Computed values

With r²SCAN, we obtain for CaRu2Zn2B (calcium ruthenium zinc boride) (space group P4/mmm, No. 123) a D(E) averaged from about 0.4 eV below to about 0.4 eV above E_F of 0.596 states/eV per atom.
With GFN1-xTB (tight binding), we obtain for neutral interstitial Mo (Mo_i) in W2MoReS8 (tungsten molybdenum rhenium sulfide) (space group Imm2, No. 44) (24-atom cell) (remark: doubtful: the cells may differ in a second way, such as a distortion that only some of them made, so their differences needn't come from the stated change) a D(E) averaged from about 0.4 eV below to about 0.4 eV above E_F of 0.402 states/eV per atom.
With TM, we obtain for the (001) surface of Y4Ge2N (space group I4/mmm) (22.6 Å film) (remark: doubtful: it includes the strain energy of another functional's geometry) a specific surface energy of 0.97 J/m2.
With HSE06, we obtain for a Pd dopant on a Cu site (Pd_Cu) in BaCuSi (barium copper silicide) (space group P-6m2, No. 187) (1 in 12) a ΔE_sub of -1.06 eV.
With HSE06, we obtain for a neutral S monovacancy (V_S) (site 4 of 5) in HgCd7S7Se (space group Cm, No. 8) (32-atom cell, from the pure elements) (remark: doubtful: it includes the strain energy of another functional's geometry) a formation energy E_f of 2.97 eV.
With PET-OMat-S (machine-learned potential), we obtain for La5Sn2Ge (lanthanum tin germanide) (space group Pbam, No. 55) a Hill shear modulus of 21.09 GPa, an E_Hill of 54.76 GPa, a ν_VRH of 0.298, a longitudinal wave speed c_L in a polycrystal of 3.416 km s⁻¹, a polycrystalline shear wave velocity of 1.831 km s⁻¹ and a Debye characteristic temperature from elastic data of 189.5 K.
Calculations on a Mn dopant on a Ru site (Mn_Ru) in Hf2MoRu intermetallic (space group P4/mmm, No. 123) (1 in 8) with r2SCAN+rVV10 yield a ΔE_sub of 1.89 eV.
Calculations on Zr2Co2Sn intermetallic (space group P4/mbm, No. 127) with PBEsol yield a compression modulus of 155 GPa.
Calculations on NiCu2In intermetallic (space group P4/mmm, No. 123) with optB88-vdW yield a D(E) averaged from about 0.4 eV below to about 0.4 eV above E_F of 0.445 states/eV per atom.
Calculations on Rb2Si2Se5(010) surface (space group C2/c, No. 15) (8.0 Å film) with HSE06 (remark: doubtful: it includes the strain energy of another functional's geometry) yield a specific surface energy of 0.08 J/m2.
Calculations on a Mg dopant on a Zn site (Mg_Zn) in Cu2ZnAl2 intermetallic (space group P2/c, No. 13) (1 in 6) with r²SCAN yield a lattice parameter a of 4.102 Å, a cell length b of 8.666 Å, a cell length c of 5.798 Å, an average nearest-neighbor distance at the 12-coordinate dopant site of 2.755 Å and a relative change in mean atomic volume of 1.279 %.
With HSE06, we obtain for a neutral Pd monovacancy (V_Pd) in HfPdSn intermetallic (space group P6_3mc, No. 186) (36-atom cell, from the pure elements) (remark: doubtful: it includes the strain energy of another functional's geometry) a formation energy E_f of 2.38 eV.
Calculations on Si substituting for As in monazite-type LaAsO4 (space group P21/c) (1 in 4) with PBEsol yield a total spin magnetic moment of the cell of 1 μ_B and a largest atomic spin magnetic moment of 0.285 μ_B.
Experimentally, NbAs2 (C2/m) has a band gap of 0 eV (a metal, no gap). Calculations on NbAs2 (niobium arsenide) (space group C2/m, No. 12) with CAM-B3LYP+SOC yield a calculated widest band gap in the vicinity of the Fermi level of 0.434 eV and a calculated E_LUMO − E_HOMO of 0.434 eV.
With MACE-MPA-0 (machine-learned potential), we obtain for BaIr2GaSn intermetallic (space group P4/nmm, No. 129) a Hill shear modulus of 28.48 GPa, an E_Hill of 77.44 GPa, an elastic modulus C11 of 131.4 GPa, an elastic modulus C12 of 57.96 GPa, an elastic modulus C13 of 83.06 GPa and an elastic modulus C33 of 118.3 GPa.
With PET-OMat-S (machine-learned potential), we obtain for an Au dopant on a Pd site (Au_Pd) in Fe12PtPd3 intermetallic (space group Im-3m, No. 229) (1 in 6) a ΔE_sub of 0.25 eV.
Calculations on Bi3O4I (space group P4/mmm, No. 123) with HSE06 yield a lattice parameter a of 3.964 Å, a cell length c of 9.746 Å, a crystal density of 8.866 g cm⁻³, a mean nearest-neighbour (NN) spacing of 2.450 Å and a mean nearest-neighbour (NN) distance of iodine for a coordination number of 20 of 3.828 Å.
Calculations on C substituting for B in Sc3TlB (space group R-3m) (1 in 7) with r²SCAN yield a ΔE_sub of -1.62 eV.
Calculations on Ca4YSe5 (space group I4/m) with HSEsol yield a D(E) averaged from about 0.4 eV below to about 0.4 eV above E_F of 0.209 states/eV per atom.
With revTPSS, we obtain for neutral antisite Ge on the Sb sublattice (Ge_Sb) in GeSb2Te4 (space group R-3m, No. 166) (28-atom cell, from the pure elements) (remark: doubtful: it includes the strain energy of another functional's geometry) a formation energy E_f of -0.08 eV.
With LDA, we obtain for Te substituting for Se (site 2 of 3) in Zn6SSe5 (space group Pmm2) (1 in 10) (remark: doubtful: it includes the strain energy of another functional's geometry) a ΔE_sub of 0.70 eV.
Calculations on a neutral Ga monovacancy (V_Ga) (5-fold site) in Sr3Pt4Ga7 intermetallic (space group P-1, No. 2) (28-atom cell, from the pure elements) with PBEsol yield a formation energy E_f of 1.50 eV.
Calculations on Hf2PtGe2 (space group C2/m) with HSE06 yield a calculated band-gap energy of 0.00 eV.
With PBEsol, we obtain for SrMn2C2 (strontium manganese carbide) (space group I4/mmm, No. 139) (remark: doubtful: it relaxed to a cell whose proportions differ from the given one's by over 8%) a volume of 13.1 Å3/atom.
With r²SCAN, we obtain for ZrAu2Ga intermetallic (space group Fm-3m, No. 225) a lattice parameter a of 6.620 Å, a crystal density of 12.71 g cm⁻³, a mean nearest-neighbour (NN) spacing of 2.866 Å and a closest atom–atom distance of 2.866 Å.
With PBEsol, we obtain for the (100) surface of W8Cr (space group I4/mmm) (9.4 Å film) a work function Φ of 4.36 eV.
Calculations on a neutral Sr monovacancy (V_Sr) in NbLuSr2O6 double perovskite (40-atom cell, from the pure elements) with r2SCAN+D3(BJ)-ATM yield a formation energy E_f of 9.70 eV.
Calculations on GaInB2P4 (space group Amm2, No. 38) with PBEsol yield a D(E) averaged from about 0.4 eV below to about 0.4 eV above E_F of 0.045 states/eV per atom.
Calculations on a neutral Se monovacancy (V_Se) in Fr3TeSe (space group P-6, No. 174) (30-atom cell) with PBEsol yield an average outward displacement of the defect's nearest neighbors of -0.092 Å and a largest atomic shift in the host crystal of 0.122 Å.
With PBEsol, we obtain for a Ge dopant on an O site (Ge_O) in fluorite CeO2 (3.12% Ge) a total spin magnetic moment of the cell of 4 μ_B and a largest atomic spin magnetic moment of 0.281 μ_B.
Calculations on a (11-20) thin film of Pt2Al3 intermetallic (about 8 Å thick, with Cu for the outermost Al) with PBEsol yield a D(E) averaged from about 0.2 eV below to about 0.2 eV above E_F of 0.434 states/eV per atom.
Calculations on Hf4CN(010) surface (space group Cmmm, No. 65) (11.3 Å film) with r²SCAN yield a work function Φ of 3.50 eV.